First-principles data

pyrite-type PdSe2 by r2SCAN meta-GGA -> density of states N(E) averaged over approximately EF ± 0.4 eV 0.573 states/eV per atom
tetragonal MnN (I-4m2, tetragonal), +1.5% (001) biaxial strain by DFT (PBE) -> density of states N(E) averaged over approximately EF ± 0.4 eV 0.868 states/eV per atom, highest spin magnetic moment among all atomic sites 1.668 Bohr magnetons, strain-induced change in total energy 1.882 meV/atom, mean in-plane stress (negative in compression) 2.310 GPa; vs observed: unstrained MnN (theta-MnN, tetragonally distorted NaCl type, I4/mmm): ordered moment = 3.3 μB (for Mn, 300 K, neutron powder diffraction)
Pt4GeSi3 (Pmc21), +2% uniaxial strain along [010] by DFT (PBE) (remark: doubtful: the average over energy may be far from the value at the Fermi level itself, and can even change the other way) -> density of states N(E) averaged over approximately EF ± 0.4 eV 0.275 states/eV per atom
tetragonal Hf5Zr2C7 (I4/mmm, tetragonal) by DFT (PBEsol) -> density of states N(E) averaged over approximately EF ± 0.4 eV 0.151 states/eV per atom
monoclinic HfVSiGe (Pm, monoclinic), cell parameters taken from HfTiSiGe by DFT (PBEsol) -> density of states N(E) averaged over approximately EF ± 0.4 eV 0.886 states/eV per atom
Hf5Ga3 (P63/mcm), +2.4% biaxial strain in the (0001) plane by DFT (PBE) -> density of states N(E) averaged over approximately EF ± 0.4 eV 0.749 states/eV per atom
trigonal Al3B5P8 (P3m1, trigonal) by PBE+D3(BJ) -> density of states N(E) averaged over approximately EF ± 0.4 eV 0.288 states/eV per atom
cubic CuCr2S4 (Fd-3m, cubic) by revPBE -> density of states N(E) averaged over approximately EF ± 0.4 eV 0.404 states/eV per atom, spin polarization near the Fermi level 81.49 %, highest spin magnetic moment among all atomic sites 2.579 Bohr magnetons
tetragonal MnFePtNi9 (P4mm, tetragonal), -2% (110) biaxial strain by DFT (PBE) -> density of states N(E) averaged over approximately EF ± 0.4 eV 1.123 states/eV per atom, spin polarization near the Fermi level -38.66 %, highest spin magnetic moment among all atomic sites 3.308 Bohr magnetons, strain-induced change in total energy 11.43 meV/atom, mean in-plane stress (negative in compression) -7.924 GPa
NbW2C3 (P63/mmc) by r2SCAN meta-GGA (remark: doubtful) -> density of states N(E) averaged over approximately EF ± 0.4 eV 0.282 states/eV per atom
TlTe (I4/mcm), +2% biaxial strain in the (100) plane, other dimensions held by DFT (PBE) (remark: doubtful) -> density of states N(E) averaged over approximately EF ± 0.4 eV 0.281 states/eV per atom, strain-induced change in total energy 5.049 meV/atom
cubic GaSb (Pa-3, cubic), pressure: 2 GPa by DFT-LDA -> density of states N(E) averaged over approximately EF ± 0.4 eV 0.191 states/eV per atom, H − H(R-3m) -243.2 meV/atom